First-principles data

cesium bromide (#221), with the lattice vectors of TlBr by PBEsol => B0 51 GPa; vs measured: unstrained CsBr (cubic, Pm-3m): bulk modulus = 15.6 GPa (single crystal, 298 K, from single-crystal elastic constants)
BaSr2Ti3O9 (#123), ε_[110] = +3%, uniaxial by HSE06 => theoretical direct band gap 3.352 eV
Cr3Ni9O16 (#115) by PBE+U => volume per atom 10.3 Å³ per atom
Y2Sc2GaN5 (#160) by PET-OMat-S (machine-learned potential) => volume per atom 12.4 Å³ per atom
BiSbO4 (Cmmm), at 4 GPa by PBE (remark: without LO-TO splitting) => highest Γ-point phonon frequency 681 cm^-1; vs measured: BiSbO4 (C2/c) at ambient pressure: highest zone-centre phonon = 783 cm⁻¹ (powder, Raman)
LiAgCl2 (#31) by PBEsol => transverse elastic wave velocity in the polycrystal 1.180 km s⁻¹, Debye characteristic temperature from elastic data 140.9 K
CuBiBr2I2 (#10), at a pressure of 4.5 GPa by LDA+U => theoretical direct band gap 1.043 eV
TiIrBr6 (#5) by PET-OMat-S+D3(BJ) (machine-learned potential) => volume per atom 26.6 Å³ per atom
FeAlO3 (R32), at 4 GPa by HSE06 => theoretical direct band gap 3.939 eV, largest single-site spin moment (m_max) 3.918 μ_B
α-cristobalite silica by non-SCC DFTB (tight binding) => volume per atom 13.5 Å³ per atom; vs measured: volume = 14.35 Å³/atom (diffraction)
CaLaNi2C6 (Fm-3m), on the lattice of CaLaNi2O6 by PBEsol => mean nearest-neighbour distance 2.026 Å, mean bond length between the C site and its 2 nearest neighbours 1.871 Å
HfTi2VSi4 (Pmmm) by PBE => volume per atom 15.0 Å³ per atom
NaBaCeAsO6 (F-43m) by PBEsol => crystallographic density Dx 5.790 g/cm³, mean nearest-neighbour distance 2.103 Å, lattice parameter a 8.147 Å, mean bond length between the As site and its 6 nearest neighbours 1.864 Å
La2Y2N3F3 (#6), ε_[001] = -0.8%, uniaxial by SevenNet-0 (machine-learned potential) => elastic strain energy 0.266 meV per atom, uniaxial tensile stress (negative in compression) -0.613 GPa
Pt3Cd3In2 (#25) by PBE => electronic density of states near the Fermi level (within about 0.2 eV) 0.344 states/eV per atom
tau-Ta2Co21B6 by PBE => crystallographic density Dx 9.525 g/cm³, mean nearest-neighbour distance 2.123 Å, lattice parameter a 10.51 Å, mean bond length between the Ta site and its 4 nearest neighbours 2.434 Å